| Formula | Space group | Theory | Remark | Mean atomic volume [Å³ per atom] | experiment |
|---|---|---|---|---|---|
| berthierite (FeSb2S4) | - | DFT-PBEsol | - | 19 | volume = 21.65 Å³/atom (diffraction) |
| K2Mn(SO4)2·2H2O | P-1 | HSEsol | - | 12 | volume = 11.94 Å³/atom (diffraction) |
| B2 NiAl | Pm-3m | LAK | - | 12 | volume = 11.96 Å³/atom (diffraction) |
| PdK2Se10 | Pbam | SCAN | - | 30 | - |
| Ni3TeO6 | R3 | PBE+D3 | D3 may have made this false | 10 | volume = 10.34 Å³/atom (diffraction) |
| rhombohedral bismuth telluride | R-3m | vdW-DF3-opt2 | - | 35 | volume = 33.87 Å³/atom (diffraction) |
| rock-salt yttrium monosulfide | Fm-3m | DFT-PBE | - | 21 | volume = 20.65 Å³/atom (diffraction) |
| double perovskite WCaSr2O6 | P2_1/c | PBE0 | - | 14 | volume = 13.84 Å³/atom (293 K, diffraction) |
| cubic rubidium hexabromostannate | - | optB88-vdW | - | 34 | - |
| chalcopyrite copper aluminum ditelluride | - | DFT (LDA) | - | 26 | - |
| EuCdGeS4 | Ama2 | rev-vdW-DF2 | - | 23 | - |
| orthorhombic barium bromide | Pnma | DFT-PBEsol | - | 33 | volume = 33.90 Å³/atom (diffraction) |